Calculated properties

formula	space group	system	theory	remark	result	experimental value
boron subarsenide (B$_6$As)	R$\bar{3}$m	-	r2SCAN+rVV10	-	elastic shear modulus 184 GPa; Young's modulus (Y) 419 GPa	-
Sc$_2$AgTl	Fm$\bar{3}$m	-	r2SCAN+rVV10	-	calculated energy gap 0.00 eV	-
monoclinic Bi$_2$Te$_2$O$_5$(TeO$_3$)$_2$	-	-	DFT-HSE06	-	formation energy per atom -1.03 eV atom⁻¹	-
Pa$_2$MgIr$_2$	P4/mbm	-	DFT-r2SCAN	-	mean atomic volume 21.1 Å³/atom	-
Ti$_3$AlO	Cmcm	-	isotropic Eliashberg theory in r2SCAN	-	T$_c$ (isotropic Migdal–Eliashberg) 0.4 K	-
PbSi$_3$	P$\bar{4}$m2	-	r2SCAN+rVV10	-	mean atomic volume 24.1 Å³/atom	-
Ba4Si23	Pm-3n	-	r2SCAN, at 300 K with vibrations	-	equilibrium volume at 300 K (r2SCAN + phonons) 20.88 Å³/atom	-
In2Pd9Pa	No. 123	-	DFT-r2SCAN	-	mean atomic volume 16.5 Å³/atom	-
Sc11Ga10	I4/mmm	-	DFT-r2SCAN	-	mean atomic volume 19.7 Å³/atom	-
BaPr3Ni2O8	Amm2	-	r2SCAN+U	4f moments left out; the magnetic order is undecided	magnetic moment per atom 0.21 μB per atom	-
CaGa$_4$O$_7$(31$\bar{1}$)	C2/c	-	DFT-r2SCAN	-	surface energy per unit area 1.12 J m⁻²	-
Al4GeO8	C2/m	-	PBE0	-	calculated smallest direct band-gap energy E$_g$,dir 6.81 eV; D$_{calc}$ 4.00 g/cm3	Al4GeO8 (phase not stated): density = 3.63 g/cm³
ordered Mn$_5$Ge$_{1.5}$Si$_{1.5}$	P$\bar{6}$2m	-	r2SCAN+DMFT at 600 K with a fixed double counting, paramagnetic, from the conductivity under 0.5 eV	-	plasma energy ħω_p from σ$_1$(ω) below 0.5 eV in dynamical mean-field theory 3.55 eV	-
chalcopyrite silver aluminum sulfide	I$\bar{4}$2d	-	Meep, on r2SCAN+rVV10 with the gap of HSE06	-	wire-grid polarizer extinction ratio at 193 nm 36.5 dB; wire grid polarizer transmission (193 nm) 22 %	-
cubic cadmium selenide	F$\bar{4}$3m	-	r2SCAN+rVV10	-	mean atomic volume 28.4 Å³/atom	CdSe (P63mc): volume = 28.05 Å³/atom (diffraction)
GaSiTe	R$\bar{3}$m	-	MPB, on r2SCAN+rVV10 with the gap of HSE06	-	smallest distance between the centers of two waveguides for 1550 nm light 1131 nm	-
Y$_2$O$_2$(O$_2$)	P$\bar{3}$m1	-	DFT-r2SCAN	-	formation energy per atom -3.11 eV atom⁻¹	-
Tl3TaO4	Imm2	-	r2SCAN, of the electrons alone, at long wavelengths	-	double refraction 0.028; refractive index (RI) 2.141	-
Sc2MoO6	P42/mnm	-	Meep, on r2SCAN with the gap of HSE06	-	efficiency of one zone of a flat lens at a wavelength of 633 nm 54.8 %	-
CrB-type NbB	Cmcm	(111) surface	DFT-r2SCAN	-	surface energy per unit area 3.14 J m⁻²	-
magnesium hydroxyfluoride (Mg(OH)F)	Pnma	-	perturbation theory (r2SCAN)	-	ion-clamped dielectric constant passed to AMSET 2.2	-
CaVF$_5$	C2/c	-	DFT-r2SCAN	-	D$_{calc}$ 3.05 g/cm3; energy of cohesion 5.27 eV atom⁻¹	-
Ag$_3$Cd	I4/mmm	-	r2SCAN with the coupling to phonons	-	γ (r2SCAN) 3.01 mJ/(mol K²)	-
TaNb2B2	P4/mbm	wavelength: 633, thickness: 10	r2SCAN, for the best-conducting or the mean polarisation	above a zero of ε1 at 1.52 eV that is too damped to count	lowest plasmon resonance energy (max-conductivity or avg. polarization) 22.36 eV	-